Q: What does MACE-MPA-0 (machine-learned potential) give for ordered PbTi₀.₅Hf₀.₅O₃ (#38) (remark: without LO-TO splitting)?
A: The highest phonon wavenumber at q = 0 (without LO–TO splitting) is 761 cm^-1.

Q: What does PET-OMAD-S (machine-learned potential) give for N₇Nb₂Zr₅ (#12) (remark: without LO-TO splitting)?
A: The highest phonon wavenumber at q = 0 (without LO–TO splitting) is 571 cm^-1.

Q: What does PBEsol give for beta-tin silicon (remark: without LO-TO splitting)?
A: The highest phonon wavenumber at q = 0 (without LO–TO splitting) is 328 cm^-1.
Experimentally, Si (diamond cubic, Fd-3m) has a highest zone-centre phonon of 520 cm⁻¹ (single crystal, micro-Raman).

Task: estimate the PET-OMat-S (machine-learned potential) result for ordered Ga₀.₂₅In₀.₇₅P₀.₂₅Sb₀.₅As₀.₂₅ (#6) (remark: without LO-TO splitting).
Answer: highest phonon wavenumber at q = 0 (without LO–TO splitting) 300 cm^-1

Task: estimate the PET-OMAD-S (machine-learned potential) result for ordered Cd₀.₅Zn₀.₅S₀.₇₅Se₀.₂₅ (#156) ((0001) biaxial strain, ε = +3%) (remark: without LO-TO splitting).
Answer: highest phonon wavenumber at q = 0 (without LO–TO splitting) 320 cm^-1

Q: What does PBE give for CaO₄Zn₃ (#38) (remark: without LO-TO splitting)?
A: The highest phonon wavenumber at q = 0 (without LO–TO splitting) is 563 cm^-1.

Q: What does PET-OMat-S+D3(BJ) (machine-learned potential) give for α-quartz silica ((0001) biaxial strain, ε = +1%) (remark: without LO-TO splitting)?
A: The highest phonon wavenumber at q = 0 (without LO–TO splitting) is 1129 cm^-1.
Experimentally, unstrained SiO2 (P3221) has a highest zone-centre phonon of 1157 cm⁻¹ (1.5 K, infrared reflectivity fit).

Task: estimate the CHGNet 0.3.0 (machine-learned potential) result for ordered W₀.₅Mo₀.₅ (#65) ((100) biaxial strain, ε = +2.4%) (remark: without LO-TO splitting).
Answer: highest phonon wavenumber at q = 0 (without LO–TO splitting) 141 cm^-1